MACE-MPA-0+D3(BJ) (machine-learned potential) gives Mg3Cd2ZnTe6 (magnesium cadmium zinc telluride) in P3m1, No. 156 (remark: without LO-TO splitting) a highest optical phonon frequency at Γ of 269 cm-1. GFN1-xTB (tight binding) predicts that hcp copper (remark: without LO-TO splitting) has a highest optical phonon frequency at Γ of 148 cm-1. MACE-MPA-0 (machine-learned potential) gives trimanganese silicide (Mn3Si) in P6_3/mmc, No. 194 (remark: not the ground state; without LO-TO splitting) a highest optical phonon frequency at Γ of 273 cm-1. PBEsol predicts that Ca2Sr2SiGe in P-4m2, No. 115 (remark: without LO-TO splitting) has a highest optical phonon frequency at Γ of 213 cm-1. PBEsol gives CsNa2Bi in Pmmn (remark: without LO-TO splitting) a highest optical phonon frequency at Γ of 180 cm-1. HSE06 predicts that Nb2V2B3 in C2/m (remark: without LO-TO splitting) has a highest optical phonon frequency at Γ of 711 cm-1. PET-OMat-S (machine-learned potential) predicts that Hg3ZnSe2Te2 in R3m, No. 160 (remark: without LO-TO splitting) has a highest optical phonon frequency at Γ of 171 cm-1. r2SCAN gives UCo4Sn intermetallic in F-43m, No. 216 (remark: without LO-TO splitting) a highest optical phonon frequency at Γ of 347 cm-1. PET-OMat-S (machine-learned potential) gives Mn7Al2 intermetallic in P-3m1, No. 164 (remark: without LO-TO splitting) a highest optical phonon frequency at Γ of 392 cm-1. PBEsol predicts that rock-salt indium mononitride in Fm-3m, No. 225 (remark: without LO-TO splitting) has a highest optical phonon frequency at Γ of 277 cm-1. Measurements on InN (F-43m) find a highest zone-centre phonon of 457 cm⁻¹ (film, Raman scattering). PBEsol predicts that quaternary Heusler CrFeCoGe in F-43m (remark: without LO-TO splitting) has a highest optical phonon frequency at Γ of 260 cm-1. optB88-vdW predicts that LaCdIn5 intermetallic in P4/mmm, No. 123 (remark: without LO-TO splitting) has a highest optical phonon frequency at Γ of 141 cm-1. PBEsol predicts that ordered CoS0.5Se0.5 in I-42d, No. 122 (remark: without LO-TO splitting) has a highest optical phonon frequency at Γ of 440 cm-1. PET-OMat-S (machine-learned potential) predicts that Co2TaSi2 in I4/mmm (remark: without LO-TO splitting) has a highest optical phonon frequency at Γ of 542 cm-1. PET-OMAD-S (machine-learned potential) gives Cs6BiSbS6 in R3m (remark: without LO-TO splitting) a highest optical phonon frequency at Γ of 329 cm-1. rev-vdW-DF2 gives GeGaPSe in P3m1 (remark: without LO-TO splitting) a highest optical phonon frequency at Γ of 354 cm-1. PET-OMat-S (machine-learned potential) gives Ag2CuAl2 intermetallic in C2/m, No. 12 (remark: without LO-TO splitting) a highest optical phonon frequency at Γ of 269 cm-1. WC gives calcium dicarbide (CaC2) in P-1, No. 2 (remark: without LO-TO splitting) a highest optical phonon frequency at Γ of 1835 cm-1. When CaC2 (I4/mmm) is measured, the highest zone-centre phonon is 1864 cm⁻¹ (powder, Raman at room temperature). HSE06+D3(BJ) gives SrRuAs (strontium ruthenium arsenide) in P4/nmm, No. 129 (remark: without LO-TO splitting) a highest optical phonon frequency at Γ of 287 cm-1. PET-MAD-S 1.6 (machine-learned potential) gives silver copper selenide (AgCuSe) in P6_3/mmc, No. 194 (remark: without LO-TO splitting) a highest optical phonon frequency at Γ of 183 cm-1. MACE-MPA-0 (machine-learned potential) predicts that Zr2TaVGe2 in Immm (remark: without LO-TO splitting) has a highest optical phonon frequency at Γ of 272 cm-1. PBEsol predicts that Ni6Ga2Cd intermetallic in C2/m, No. 12 (remark: without LO-TO splitting) has a highest optical phonon frequency at Γ of 261 cm-1. PBEsol gives Cs2SCl2Br4 in I4/mmm, No. 139 (remark: without LO-TO splitting) a highest optical phonon frequency at Γ of 319 cm-1. PET-OMat-S (machine-learned potential) gives MnCoNi2B4 in Pm (remark: without LO-TO splitting) a highest optical phonon frequency at Γ of 771 cm-1. MACE-MPA-0 (machine-learned potential) gives Pb6SnS3Se4 in Cm (remark: without LO-TO splitting) a highest optical phonon frequency at Γ of 218 cm-1. MACE-MPA-0 (machine-learned potential) gives Sn4PbSi3 (tin lead silicide) in Amm2, No. 38 (remark: without LO-TO splitting) a highest optical phonon frequency at Γ of 316 cm-1. PET-OMat-S (machine-learned potential) gives Pb3Zn2Te5 (lead zinc telluride) in Cm, No. 8 (remark: doubtful: it relaxed to a cell whose proportions differ from the given one's by over 8%; without LO-TO splitting) a highest optical phonon frequency at Γ of 176 cm-1. SevenNet-0 (machine-learned potential) predicts that FeAlGe (iron aluminum germanide) in I4mm, No. 107 (remark: without LO-TO splitting) has a highest optical phonon frequency at Γ of 328 cm-1. r2SCAN predicts that GaVO4 in Pnc2 (remark: without LO-TO splitting) has a highest optical phonon frequency at Γ of 887 cm-1. rVV10 gives C16H4F6P2O2 in P-1 (remark: without LO-TO splitting) a highest optical phonon frequency at Γ of 3154 cm-1. PBEsol gives BaSb7O9 in P4/mmm, No. 123 (remark: without LO-TO splitting) a highest optical phonon frequency at Γ of 686 cm-1. PET-OMat-S (machine-learned potential) predicts that InGa2NSb2 in Cm, No. 8 (remark: without LO-TO splitting) has a highest optical phonon frequency at Γ of 519 cm-1.